Computed values

crystal & symmetry & system & functional & result & observed \\
\hline
lonsdaleite Si & - & -1.5% biaxial strain in the (10-10) plane & HSE06 & calculated lowest direct bandgap 1.527 eV & unstrained Si (Fd-3m): smallest direct gap 3.4 eV (300 K) \\
Sr2SSe & P4/mmm & -1.5% biaxial strain in the (110) plane & PBEsol & calculated lowest direct bandgap 2.062 eV & - \\
Ga2AlAs3 & C2221 & - & GW (G0W0@r²SCAN) & calculated lowest direct bandgap 1.950 eV & - \\
tetragonal ordered Zn$_{2}$AsI$_{0.5}$Br$_{0.5}$ & I$\bar{4}$, #82 & +1.6% biaxial strain in the (100) plane & HSE06 & calculated lowest direct bandgap 2.128 eV & - \\
GaAl2B2N5 & Imm2 & at 8 GPa & r2SCAN & calculated lowest direct bandgap 3.432 eV & - \\
tetragonal ordered Mg$_{0.2}$Zn$_{0.8}$O & I4/mmm, #139 & +1.5% biaxial strain in the (100) plane & HSE06 & calculated lowest direct bandgap 3.873 eV & Mg0.2Zn0.8O (alloy, Fm-3m): smallest direct gap 4.73 eV (film, abstract says band gap) \\
Sr2HfZrO6 & Pm & - & r2SCAN & calculated lowest direct bandgap 4.188 eV & - \\
In4AlSb5 & I-4m2 & - & LAK & calculated lowest direct bandgap 0.642 eV & - \\
monoclinic IrSnS & P2$_{1}$/c, #14 & - & HSE06 & calculated lowest direct bandgap 1.491 eV; harmonic average of the effective mass of holes over crystal directions 0.369 m₀ & - \\
NaCaAs & F-43m & - & HSE06 & calculated lowest direct bandgap 2.373 eV & - \\
trigonal GaAl$_{2}$P$_{2}$As & P3m1, #156 & -1% uniaxial strain along [11-20] & HSE06 & calculated lowest direct bandgap 2.525 eV & - \\
monoclinic Cu$_{2}$CdGeSe$_{3}$Te & Cm, #8 & -0.5% uniaxial strain along [010] & r²SCANh & calculated lowest direct bandgap 0.677 eV & - \\
YInAl2N4 & I-4 & - & HSE06 & calculated lowest direct bandgap 3.368 eV & - \\
monoclinic YAgS$_{2}$ & P2/m, #10 & - & HSE06 & calculated lowest direct bandgap 3.017 eV & - \\
tetragonal TiPtO$_{4}$ & I4$_{1}$md, #109 & - & DD-r²SCANH & calculated lowest direct bandgap 2.170 eV & - \\
monoclinic Cu$_{2}$CdGeS$_{3}$Se & Cm, #8 & - & PBEsol & calculated lowest direct bandgap 0.244 eV & - \\
Ag2SiSe2Te & Cmc21 & - & HSE06 & calculated lowest direct bandgap 1.633 eV & - \\
alpha-V2O5 & Pmmn & - & revM11 & calculated lowest direct bandgap 9.623 eV & smallest direct gap 2.3 eV (powder, diffuse reflectance) \\
rhombohedral SrLa$_{2}$TiO$_{6}$ & R$\bar{3}$, #148 & on the lattice of CaLa2TiO6 & GW (G0W0@PBE) & calculated lowest direct bandgap 5.612 eV & - \\
rhombohedral Mg$_{3}$Hg$_{4}$S$_{5}$Se$_{2}$ & R3m, #160 & - & HSEsol & calculated lowest direct bandgap 1.052 eV; harmonic average of the effective mass of holes over crystal directions 0.324 m₀ & - \\
α-SrSiO$_{3}$ & C2/c, #15 & - & HSE06 & calculated lowest direct bandgap 6.468 eV & - \\
Sr2GaNbO6 & I4/m & - & PBE0 & calculated lowest direct bandgap 5.727 eV & band gap 3.8 eV (powder, diffuse reflectance) \\
scheelite CaWO$_{4}$ & - & -0.75% biaxial strain in the (001) plane & RS-DDH & calculated lowest direct bandgap 6.671 eV & - \\
triclinic ZnInGaSe$_{2}$STe & P1, #1 & - & HSE06 & calculated lowest direct bandgap 2.062 eV & - \\